Calculated properties

With PBEsol, we obtain for ZrTiMoPd in F-43m (on the lattice of ZrTiMoCu) a λep of 0.146 and an electron mean free path λ (300 K) of 13.94 nm.
Calculations on AlMoNb2 in Ama2 (constrained to the W2MoAl lattice) with PBEsol (remark: doubtful) yield a λep of 1.146 and an electron mean free path λ (300 K) of 1.422 nm.
With r2SCAN, we obtain for SnIrHf in F-43m a λep of 0.749 and an electron mean free path λ (300 K) of 2.089 nm.
With PBEsol, we obtain for BaCa in P4/mmm a λep of 0.402 and an electron mean free path λ (300 K) of 3.658 nm.
Calculations on Nb2VCN2 in Amm2 (constrained to the TaNb2CN2 lattice) with r2SCAN yield a λep of 0.426 and an electron mean free path λ (300 K) of 3.376 nm.
With PBEsol, we obtain for TaWMo in Amm2 a λep of 0.215 and an electron mean free path λ (300 K) of 20.57 nm.
Calculations on RhRu7 in Fmm2 with PBEsol yield a λep of 0.430 and an electron mean free path λ (300 K) of 7.772 nm.
In experiments on unstrained WP (Pnma), the electron–phonon coupling constant is 0.453 (single crystal, by McMillan's formula, McMillan formula). With r2SCAN, we obtain for MnP-type WP in Pnma (+1% uniaxial strain along [100]) a λep of 0.484 and an electron mean free path λ (300 K) of 4.701 nm.
Calculations on Sc3RuGaAl2Ge2 in Amm2 with PBEsol (remark: doubtful) yield a λep of 0.197 and an electron mean free path λ (300 K) of 8.363 nm.
Calculations on ScZnIn in F-43m with r2SCAN (remark: doubtful) yield a λep of 0.102 and an electron mean free path λ (300 K) of 18.15 nm.
With r2SCAN, we obtain for AuY in Cmcm a λep of 0.385 and an electron mean free path λ (300 K) of 6.039 nm.
Calculations on Zr4C3O in Cmmm (constrained to the Ti4C3O lattice) with PBEsol yield a λep of 0.338 and an electron mean free path λ (300 K) of 16.10 nm.
With PBEsol, we obtain for ZnNb2Ti3 in Cmmm (remark: doubtful) a λep of 1.235 and an electron mean free path λ (300 K) of 1.321 nm.
Calculations on BaSrMg4 in Imm2 with r2SCAN yield a λep of 0.393 and an electron mean free path λ (300 K) of 5.801 nm.
Calculations on Cu3Pt in Pm-3m with r2SCAN yield a λep of 0.128 and an electron mean free path λ (300 K) of 30.15 nm.
With r2SCAN, we obtain for TaAs in Immm (constrained to the TaSi lattice) a λep of 1.037 and an electron mean free path λ (300 K) of 2.729 nm.
With r2SCAN, we obtain for AgCuAl6 in Fm-3m a λep of 0.521 and an electron mean free path λ (300 K) of 11.47 nm.
With r2SCAN, we obtain for YLaAg in Cmcm (constrained to the MgLaY lattice) a λep of 0.887 and an electron mean free path λ (300 K) of 1.865 nm.
Calculations on AgTa3 in Cmmm with r2SCAN yield a λep of 0.602 and an electron mean free path λ (300 K) of 5.016 nm.
Calculations on NaSrBa2 in F-43m (constrained to the Ba2SrCa lattice) with r2SCAN yield a λep of 0.974 and an electron mean free path λ (300 K) of 2.431 nm.
Calculations on Ta3Ru in Cmcm with r2SCAN yield a λep of 0.287 and an electron mean free path λ (300 K) of 11.58 nm.
With r2SCAN, we obtain for WMoIrRh in Pmmm a λep of 0.353 and an electron mean free path λ (300 K) of 12.57 nm.
Calculations on Al6Ti in C2/m with r2SCAN yield a λep of 0.699 and an electron mean free path λ (300 K) of 4.550 nm.
Calculations on LaBa3 in Fm-3m with r2SCAN yield a λep of 0.329 and an electron mean free path λ (300 K) of 5.644 nm.